| compound | space group | case | measured | theory | remark | result |
|---|---|---|---|---|---|---|
| Zn₄InGaO₇ | No. 194 | - | - | DFT-HSE06 | - | calculated smallest direct gap 2.752 eV |
| BeCN₂ | No. 122 | - | - | PBE0-1/3 | - | calculated smallest direct gap 7.425 eV |
| wurtzstannite Cu₂HgGeS₄ | - | 8 GPa | Cu2HgGeS4 (high-temperature orthorhombic, Pmn21) at ambient pressure: band gap = 1.6 eV | r2SCANh | - | calculated smallest direct gap 1.381 eV |
| rhombohedral S | R-3 | -2.25% biaxial strain in the (11-20) plane, other dimensions held | - | DD-r2SCANH | - | calculated smallest direct gap 4.000 eV; median energy of optical excitations 7.916 eV |
| Cu₂InGaO₄ | No. 187 | - | - | DD-r2SCANH | - | calculated smallest direct gap 3.387 eV |
| GaAl₃As₄ | No. 160 | -1% (0001) biaxial strain | unstrained Ga0.25Al0.75As (alloy, F-43m): smallest direct gap = 2.42 eV (300 K, Schottky barrier photoresponse) | WC | - | calculated smallest direct gap 1.261 eV |
| AgAlO₂ | No. 33 | - | - | DFT-HSE06 | - | calculated smallest direct gap 2.609 eV; hole effective mass (harmonic mean over directions) 2.083 m₀ |
| K₂AcBiS₄ | No. 10 | cell parameters taken from K₂AcBiSe₄ | - | DFT-r2SCAN | - | calculated smallest direct gap 2.282 eV |
| Pb₃Ge₅Se₂Te₆ | No. 8 | +1% [100] uniaxial strain | - | sX-LDA | - | calculated smallest direct gap 0.641 eV |
| BaNaSeF | P4/nmm | - | - | DFT-PBEsol | - | calculated smallest direct gap 2.777 eV |
| AgGaSe₂ | No. 84 | - | AgGaSe2 (I-42d): band gap = 1.7 eV (optical absorption edge) | DFT-r2SCAN | - | calculated smallest direct gap 2.756 eV |
| TlInF2 | Amm2 | - | - | DD-r2SCANH | - | calculated smallest direct gap 2.953 eV |
| C₁₆H₂₂Br₆F₂As₂Sn | No. 2 | - | - | HSE06+D3(BJ) | - | calculated smallest direct gap 3.060 eV; hole effective mass (harmonic mean over directions) 4.433 m₀; Hill shear modulus 3.05 GPa; VRH Young's modulus 8.18 GPa; polycrystalline Poisson's ratio ν (Hill average) 0.341 |
| Ca₅Bi₂O₂ | No. 123 | +1.2% (001) biaxial strain | - | RS-DDH | - | calculated smallest direct gap 1.331 eV; median energy of optical excitations 4.283 eV |
| 18R-SnSe₂ | - | - | SnSe2 (phase not stated): smallest direct gap = 1.97 eV (single crystal, 77 K, allowed direct transitions, n-type, optical absorption) | r2SCAN+D3(BJ) | - | calculated smallest direct gap 1.182 eV |
| Sr2Ca2SiGe | Imma | +1.5% biaxial strain in the (001) plane | - | DFT-r2SCAN | - | calculated smallest direct gap 0.890 eV |
| Sr₄TiGeO₈ | No. 65 | cell parameters taken from Sr₄SiGeO₈ | - | DFT-HSE06 | - | calculated smallest direct gap 4.861 eV |
| ScGe₃S₆H₃ | No. 160 | - | - | HSEsol | - | calculated smallest direct gap 2.064 eV |
| CdBiO2F | P21/m | - | - | DFT (LDA) | - | calculated smallest direct gap 2.726 eV |
| C₆Br₃F₃ | No. 15 | - | - | vdW-DF-C09 | - | calculated smallest direct gap 2.929 eV |
| Sr₁₀N₄SeS₃ | No. 1 | -3% (010) biaxial strain | - | DFT-HSE06 | - | calculated smallest direct gap 1.823 eV; hole effective mass (harmonic mean over directions) 1.626 m₀; elastic strain energy 16.09 meV/atom; ⟨σ_∥⟩ (tension positive) -3.499 GPa |
| Au₂HgSiSSe₃ | No. 8 | - | - | r2SCANh | - | calculated smallest direct gap 1.427 eV; median energy of optical excitations 5.171 eV |
| MgZnGa₂Al₂O₈ | No. 44 | - | - | PBEsol+U | - | calculated smallest direct gap 3.657 eV |
| rhombohedral perovskite LaGaO₃ | - | shear strain of +5.4% between the [0001] and [11̄00] directions | unstrained LaGaO3 (orthorhombic perovskite, Pnma): band gap = 4.4 eV | DFT-HSE06 | - | calculated smallest direct gap 5.541 eV; hole effective mass (harmonic mean over directions) 1.234 m₀; elastic strain energy 8.938 meV/atom; shearing stress 4.532 GPa |
| Cd₃Be₃SSe₅ | No. 8 | - | - | B3LYP | - | calculated smallest direct gap 2.844 eV |
| Rb₂WClI₂Br₃ | No. 42 | - | - | DFT-HSE06 | doubtful | calculated smallest direct gap 0.277 eV |
| SrLi₂O₂ | No. 141 | - | - | revPBE0 | - | calculated smallest direct gap 5.557 eV |
| B1 YN | - | +1.6% (110) biaxial strain | unstrained YN (Fm-3m): smallest direct gap = 1.45 eV (powder, optical absorption edge) | GW (G0W0 from r2SCAN) | - | calculated smallest direct gap 1.254 eV |
| α-N | Pa-3 | - | N2 (Pa-3): optical gap = 8.5 eV (film, 6 K, VUV absorption) | DFT (LDA) | - | calculated smallest direct gap 7.135 eV |
| Mo₂VReTe₈ | No. 44 | +2% biaxial strain parallel to (010), zero out-of-plane strain | - | GW (G0W0 from r2SCAN) | - | calculated smallest direct gap 0.977 eV |
| C₉H₅N | No. 2 | +0.75% (001) biaxial strain | - | LC-ωPBE | - | calculated smallest direct gap 9.166 eV |
| In₅C₃N | No. 186 | +1.5% (101̄0) biaxial strain | - | revPBE0 | - | calculated smallest direct gap 0.265 eV |